Calculated properties

[r2SCAN+rVV10] rhombohedral Rb3Sm3US8 (R-3m): average volume per atom = 29.9 Å³/atom
[r2SCAN] monoclinic Sr2PaVS6 (P2_1/c): magnitude of e²qQ/h at the V site = 8.11 MHz, highest zero-field quadrupole resonance frequency of the V nuclei = 1.73 MHz
[r2SCAN] Ir2Zn2B (Cmcm): absorption cross section per unit volume of a small sphere in water from 400 to 700 nm = 13 μm²/μm³, absorption cross section per unit volume of a small sphere in water from 700 to 1350 nm = 6.8 μm²/μm³
[HSE06] orthorhombic Na2H2P2O7 (Fddd): calculated smallest valence-to-conduction band separation at the same k-point = 7.28 eV, calculated electronic band gap Eg with SOC included = 7.20 eV
[r2SCAN] MgAu2Ga (P63/mmc): average volume per atom = 18.1 Å³/atom [experiment: volume 17.91 Å³/atom (297 K, diffraction)]
[r2SCAN+rVV10] Tl2SrInI6 (R3): E_form = -0.96 eV/atom
[r2SCAN + spin-orbit coupling] RbH2SI (Pmma): energy separation of the spin-split valence bands = 0.00 meV, linear spin-splitting coefficient for holes = 0.00 eV Å, conduction band spin-splitting energy = 0.00 meV, CB spin-splitting coefficient α = 0.00 eV Å
[r2SCAN] MnRh4Zn5 (C2/m): E_form = -0.44 eV/atom